Task: estimate the r2SCAN+rVV10 result for NiCoTe3 (R-3m).
Answer: mass per unit volume 7.60 g/cm3, decomposition energy (negative if stable) 45 meV/atom, cohesion energy 3.65 eV atom⁻¹ and density of states at the Fermi energy 0.57 per eV per atom

Task: estimate the PBEsol+DMFT at 600 K with U = 7.6 eV and a fixed double counting, paramagnetic result for Fe7Si (Pm-3) (u: 7.6, double counting: fixed, bands: pbesol, kelvin: 600).
Answer: energy gap from paramagnetic DMFT 0.0 eV, DMFT mass renormalization 4.27, γ per formula unit (DMFT) 239.4 mJ/(mol K²), largest screened local moment along one axis from paramagnetic DMFT 1.68 μB and highest DMFT-calculated instantaneous local moment along the quantization axis 2.32 μB

Q: What does r2SCAN give for lutetium pyrogermanate (P41212)?
A: The volume is 13 Å3/atom.
As measured, Lu2Ge2O7 (P41212) has a volume of 12.57 Å³/atom (diffraction).

Task: estimate the r2SCAN result for ZnScNb2N5 (Cm).
Answer: decomposition energy (negative if stable) 114 meV/atom and cohesion energy 5.79 eV atom⁻¹

Q: What does DFT (HSE06) give for NiN2O2F4 (C2/m) (start: HSE06)?
A: The HSE06 band gap before the G0W0 quasiparticle correction is 2.46 eV.

Q: What does r2SCAN give for Fe9Si(103) (P4/mmm)?
A: The work function Φ is 4.3 eV.

Task: estimate the PBEsol+DMFT at 600 K with a fixed double counting, paramagnetic result for V3CrRu6Zn2 (P-3m1) (double counting: fixed, bands: pbesol, kelvin: 600).
Answer: energy gap from paramagnetic DMFT 0.0 eV, DMFT mass renormalization 1.68, γ per formula unit (DMFT) 31.7 mJ/(mol K²), largest screened local moment along one axis from paramagnetic DMFT 1.37 μB and highest DMFT-calculated instantaneous local moment along the quantization axis 2.39 μB

Task: estimate the r2SCAN+rVV10 result for Pt2CrO7 (P21/c) (remark: the magnetic order is undecided).
Answer: largest atomic magnetic moment 1.88 μB, spontaneous magnetization 0.11 T, unsigned degree of spin polarisation at E_F 100 % and energetic preference for ferromagnetism over the lowest-lying alternative ordering 1 meV per magnetic atom

Q: What does PBEsol give for NaCa3Ni2Co2N4 (Cmm2)?
A: The magnetic moment is 0.0 μB per atom.

Task: estimate the r2SCAN+U result for Ni2ZrO5 (P21/c).
Answer: E_form -2.0 eV atom⁻¹

Task: estimate the r2SCAN+D4 result for LiGa4GeSb3 (P-42m).
Answer: volume 25 Å3/atom

Q: What does PBEsol give for ScTiOsAu (P4/nmm)?
A: The bulk modulus B is 158 GPa.

Q: What does r2SCAN give for Ti2FeCoSi (Cm)?
A: The mass per unit volume is 6.06 g/cm3, the decomposition energy (negative if stable) is 66 meV/atom, the cohesion energy is 5.20 eV atom⁻¹ and the density of states at the Fermi energy is 0.64 per eV per atom.

Q: What does r2SCAN give for BaPdAs2 (Cmmm)?
A: The volume is 25 Å3/atom.

Task: estimate the r2SCAN result for ReSi3 (Fddd) (nonmagnetic calculation).
Answer: mass per unit volume 7.83 g/cm3, cohesion energy 5.46 eV atom⁻¹ and density of states at the Fermi energy 0.276 per eV per atom

Q: What does r2SCANh give for monoclinic molybdenum dioxide (P21/c)?
A: The computed bandgap energy is 0.0 eV.